Calculated properties

[PBEsol] Ba3SiO5 [P-43m], Bi substituting for Si, 1 in 4: net spin magnetic moment per cell = 1 Bohr magnetons, maximum local spin moment = 0.177 Bohr magnetons
[DD-r²SCANH] Mg3CdZn2O6 [C222, #21], neutral fluorine interstitial, supercell size: 24 atoms: theoretical widest DOS gap near the Fermi level E_F = 2.591 eV, theoretical HOMO-LUMO gap = 1.601 eV, net spin magnetic moment per cell = 1 Bohr magnetons, maximum local spin moment = 0.643 Bohr magnetons
[MEAM (force field)] Fe (001) surface [Fm-3m, #225], film thickness 10.2 Å: E_surf = 2.4 J/m2 [measured: Fe (Im-3m): mean surface energy 1.95 J/m² (in ultra high vacuum or helium)]
[MACE-MPA-0 (machine-learned potential)] Ca2AgGa3Ge4 [C222, #21], substitutional tin on the gallium site (4-fold site), 1-in-9 replacement (remark: doubtful): substitution energy E_sub = 0.4 eV
[SCAN+rVV10] half-Heusler TiPdGe, neutral titanium antisite on the germanium site, 24-site supercell, all Δμ = 0 relative to the elemental phases (remark: doubtful: it includes the strain energy of another functional's geometry): ΔE_f = 2.9 eV
[PBEsol+DMFT] Mn2TiS4 [C2/m, #12]: long-time d-shell moment in the paramagnet (maximum over sites) = 3.006 Bohr magnetons, largest equal-time local magnetic moment of any d shell = 3.313 Bohr magnetons
[r²SCAN+SOC] Ir2Si [Pnma, #62], substitutional bismuth on the iridium site (site 1 of 2), 1-in-16 replacement: density of states within about 0.4 eV of the Fermi energy = 0.499 states/eV per atom
[MS-PBEl] VNi2Si3 [P-4m2, #115]: density of states within about 0.4 eV of the Fermi energy = 0.572 states/eV per atom
[N12-SX] 2H delafossite CuAlO2 (10-10) surface, film thickness 7.4 Å: electron affinity (EA) = 2.3 eV
[r2SCAN] HfNi4Al3 [R-3m, #166], substitutional silicon on the aluminum site (8-fold site), 1-in-12 replacement: substitution energy E_sub = 0.5 eV
[B1WC] Be3ZnTeS3 [R3m]: theoretical band gap = 2.4 eV
[PBEsol+DMFT] TaRh, (001)-oriented slab, approximately 11 Å in thickness, {0001}-oriented in the parent hexagonal frame, copper in place of the outermost rhodium: long-time d-shell moment in the paramagnet (maximum over sites) = 0.053 Bohr magnetons, largest equal-time local magnetic moment of any d shell = 1.263 Bohr magnetons, quasiparticle mass enhancement factor m*/m_b = 1.016
[PBEsol] Fr3MnO4 [Imm2, #44]: theoretical HOMO-LUMO gap = 1.158 eV
[PBEsol] γ-MnO2 [C2/m, #12] (remark: not the ground state): maximum local spin moment = 2.538 Bohr magnetons [measured: MnO2 (rutile, P42/mnm): ordered moment 2.34 μB (for Mn, neutron scattering)]
[r²SCAN+D3(BJ)] TeO3 [C2/m], sheet, 1 layer: hole conductivity effective mass (directional harmonic mean) = 4.650 m_e
[PBEsol] RhPt5 [P4/mmm, #123]: volume = 15 Å³ per atom